Compound, Symmetry, System, observed, Functional, Remark, Result
CaCo2As2, Cmme, -, "CaCo2As2 (I4/mmm): ordered moment = 0.37 μB (for Co, 10 K, saturation magnetisation)", PBEsol, -, density of states within about 0.4 eV of the Fermi level 0.704 states/eV per atom; spin polarisation near the Fermi level 5.81 %; largest spin moment on one atom 0.521 μB
La3RhAg2In3, P-62m, -, -, PBEsol, -, formation energy -0.53 eV per atom
cubic calcium hexafluorozirconate, -, "(110) facet, thickness t = 12.0 Å", -, HSE06, -, surface energy 0.54 J/m²
Hf4ZnN2S, P-6m2, "substitutional O impurity at the N site, substitution level 1/8", -, PBEsol, -, density of states within about 0.4 eV of the Fermi level 0.329 states/eV per atom
Cu2HfS3, C2/m, "(110) facet, thickness t = 3.6 Å", -, HSE06, -, calculated smallest direct gap 2.289 eV
LaCoAl, Pbcm, -, -, r2SCAN, -, density of states within about 0.4 eV of the Fermi level 0.705 states/eV per atom
Ca3NiIn3Ge2, P-62m, "(10-10) facet, thickness t = 6.3 Å", -, r²SCAN+rVV10, -, work function 3.60 eV
Co4AgSe8, F-43m, "(001) facet, thickness t = 5.0 Å", -, r²SCAN+rVV10, doubtful: it includes the strain energy of another functional's geometry, surface energy 0.59 J/m²
In3GaAl4Sb8, Pm, "neutral interstitial O, calculated in a cell of 32 atoms", -, MS0, -, calculated widest gap near the Fermi level 0.569 eV; calculated gap between filled and empty levels 0.569 eV
RuZnO4, P2/c, -, -, PBEsol+DMFT, -, largest lasting moment of a d shell in the paramagnet 0.689 μB; largest instantaneous moment of a d shell 1.823 μB; mass enhancement of the quasiparticles 1.506
Pb4Sn2S3Te3, P3m1, "neutral interstitial Sn, calculated in a cell of 48 atoms", -, r2SCAN, -, largest shift of a host atom 1.581 Å
WCr, P4/nmm, "(001) surface, 18.0 Å film", -, SevenNet-0 (machine-learned potential), -, surface energy 3.65 J/m²
Sb2SSe2, R-3m, "sheet, 2 layers", -, HSE06+D3, -, mean distance to the nearest neighbour 2.787 Å; height between the outermost atoms 16.23 Å; mean spacing of the layers 9.616 Å
CaAgO2, C2/m, -, -, PBEsol, -, bulk modulus 105 GPa
Sc3In2Al, P4/mmm, "substitutional Ge impurity at the In site, substitution level 1/8", -, r2SCAN, -, density of states within about 0.4 eV of the Fermi level 0.769 states/eV per atom
TiPtAl, P63/mmc, -, -, OFR2, -, density of states within about 0.4 eV of the Fermi level 0.734 states/eV per atom
Al5As3Sb2, Imm2, -, -, HSE06, -, calculated smallest direct gap 1.337 eV
Rb5AgO2Te, P4/mmm, "substitutional Pb impurity at the Ag site, substitution level 1/4", -, PBEsol, -, net spin moment of the cell 1 μB; largest spin moment on one atom 0.064 μB
RhNi4, I4/mmm, -, -, MACE-MPA-0 (machine-learned potential), without LO-TO splitting, highest zone-center phonon frequency 253 cm⁻¹
Ba4Sr2O5N, C2/c, large pair separation, -, B3LYP, doubtful: it includes the strain energy of another functional's geometry, interaction energy of the pair (negative for attraction) -0.051 eV
Ti2MnFeRh2Al2, P-4m2, "neutral Mn vacancy, 32-atom cell, from the pure elements", -, MACE-MPA-0 (machine-learned potential), -, formation energy 0.69 eV
molybdenum dioxide, -, "thin (111)-oriented layer, t ≈ 8 Å, outermost O atoms replaced with S", -, WC, -, density of states within about 0.2 eV of the Fermi level 0.661 states/eV per atom; spin polarisation near the Fermi level 1.65 %; largest spin moment on one atom 1.231 μB
Cd4ZnS4Te, R3m, "(11-20) surface, 8.3 Å film", -, r2SCAN, -, electron affinity 4.00 eV
CsK3Sc2In2O8, C2/m, -, -, PBEsol, -, volume 14.7 Å³ per atom
Y2HfN3, I4/mmm, "(001) surface, 14.1 Å film", -, HSE06, -, calculated band gap 0.00 eV
Sc3Pt2Au, P4/mmm, "neutral Sc vacancy (8-fold site), 24-atom cell", -, PBEsol, -, density of states within about 0.4 eV of the Fermi level 0.604 states/eV per atom
InAl2B2As5, Cm, -, -, PBEsol, -, bulk modulus 82 GPa
Nb4GaSb2, I4/mcm, "(101) surface, 8.9 Å film", -, r2SCAN, -, work function 4.10 eV
BaPd2InAl, Cmme, "substitutional Sr impurity at the Ba site, substitution level 1/6", -, r2SCAN, -, substitution energy -0.23 eV
BiAt, C2/m, "substitutional Te impurity at the Bi site (5-fold site), substitution level 1/12", -, HSE06+D3(BJ), doubtful: it includes the strain energy of another functional's geometry, substitution energy 1.32 eV
Hf4SnAsN2, P-6m2, -, -, r2SCAN, doubtful, density of states within about 0.4 eV of the Fermi level 0.358 states/eV per atom
CdHg2SeTe2, Cmc21, "(010) facet, thickness t = 7.8 Å", -, r2SCAN, -, electron affinity 4.21 eV